Calculated properties

The point defect Pt_W in h-tungstic oxide (space group P6/mmm, No. 191) (x_Pt = 16.7%) was studied in revTPSS, where its computed widest gap near the Fermi level equals 0.476 eV and its computed gap between filled and empty levels equals 0.000 eV. Measurements on WO3 (P6/mmm) find a band gap of 2.81 eV (nanostructure, UV-vis diffuse reflectance).